Simulation summary

We ran DFT-r2SCAN on palladium platinum germanide (PdPt5Ge3) [Amm2] and found that its density of states within about 0.4 eV of the Fermi energy is 0.223 states/eV per atom, its isotropic shear modulus μ (Hill approximation) is 39.84 GPa, its polycrystalline Young's modulus (Hill) is 111.9 GPa, its Poisson's ratio ν_H in the Hill approximation is 0.404, its polycrystalline longitudinal sound velocity is 3.988 km/s and its isotropic aggregate V_S is 1.601 km/s. We ran DFT-PBEsol on intermetallic Au6In [R-3] (remark: doubtful) and found that its cell length c is 2.861 Å. When a film, in (110) orientation, of intermetallic YAuAgIn (~10 Å thick, outermost Ag replaced by Cd) is calculated with TASK, the E_vac − E_F is 3.59 eV. We ran DFT-HSE06 on a neutral Li vacancy in LiBaP [P63/mmc] (24-atom cell) and found that its calculated largest energy gap near the Fermi level is 1.528 eV and its calculated E_gap (HOMO-LUMO) is 0.000 eV. We ran rev-vdW-DF2 on C substituting for As in Al4N2PAs [P3m1] (1 in 4) (remark: doubtful: it includes the strain energy of another functional's geometry) and found that its ΔE_sub is -0.77 eV. Experiment gives Cs2MgCl4 (Pnma) a volume of 34.72 Å³/atom (diffraction). When cesium magnesium chloride (Cs2MgCl4) [I4/mmm] is calculated with MS-PBEl, the mean atomic volume is 33.8 Å³/atom. We ran OFR2 on neutral Cu on the Zn site (Cu_Zn) (13-fold site) in intermetallic Au2CuZn4 [R-3m] (28-atom simulation cell) (remark: doubtful) and found that its density of states within about 0.4 eV of the Fermi energy is 0.249 states/eV per atom. We ran r2SCAN+SOC on a samarium oxide fluoride(0001) slab [R-3m] (film 12.8 angstroms in thickness) and found that its E_vac − E_F is 5.03 eV.